formula, space group, system, method, calculated energy band gap [eV], measured
V₂NiO₅, P1̄, -, r2SCAN+U, 1.02, -
Li2Mg(CO3)2, R-3, -, HSE06, 6.60, -
In₄As₃P, P4̄3m, -, G0W0 with spin-orbit coupling, 0.50, -
NbTaO₄, Pc, -, HSE06, 1.09, -
Zn36O35, P3m1, no spin, r²SCAN, 1.67, -
ZnBa₂Sb₂, Ibam, -, HSE06 with spin-orbit coupling, 0.57, -
GaAuHf, Pnma, -, r²SCAN, 0.00, -
Al₄InN₅, Cc, -, HSE06, 4.13, "Al0.8In0.2N (alloy, P63mc): band gap = 4.44 eV (film, in the basal plane, 300 K, spectroscopic ellipsometry)"
molybdenum pentoxide, C2/c, -, r2SCAN+U, 1.33, -
Rb₃S₂F, R3̄c, -, GW (G₀W₀@HSE06), 4.75, -
RuY₃O₇, C222₁, -, HSE06, 2.33, -
UBiO₄, R3̄m, -, HSE06, 2.83, -
alpha-PbO2-type silica, -, -, HSE06, 7.86, "SiO2 (amorphous, fused silica): band gap = 9.0 eV (298 K)"
trirutile-type Al₂TeO₆, -, -, HSE06, 4.41, -
Ti₂Y₂Si₃, P2₁/c, -, r²SCAN, 0.00, -
Sr2C, P4/mmm, -, r²SCAN, 0.00, -
RuCaSiSe₅, Pmmn, -, r²SCAN, 0.00, -
Co₂BaGeO₆, Cmcm, -, r2SCAN+U, 3.35, -
RuBaF₆, R3̄, -, HSE06, 2.41, -
WZnN₂, P6₃/mmc, -, HSE06, 0.96, -
Sc₂SbTe₃, Cm, -, r2SCAN+rVV10, 0.00, -
magnesium metaborate, C2/c, -, HSE06, 8.74, -
CaBa₄Ge, P4/nmm, -, r²SCAN, 0.00, -
IrTiO₄, Cmmm, -, r²SCAN, 0.00, -
Zn₃BN₃, P6₃/m, -, r²SCAN, 1.55, -
CaMn3O4, I-42m, -, HSE06, 2.23, -
WHf₂O₇, P2₁/c, spin-restricted, r2SCAN+rVV10, 3.39, -
Rb₄SiCl₃, I4̄3m, -, HSE06, 2.60, -
GeV₂Se₅, R3̄m, -, r2SCAN+rVV10, 0.00, -
SnIn₂CdAs₄, I4̄2m, -, r2SCAN+rVV10, 0.00, -
Ti3Rh5, Pbam, -, r²SCAN, 0.00, -
Ba3Mn2IrO9, R-3m, -, r2SCAN+U, 0.25, -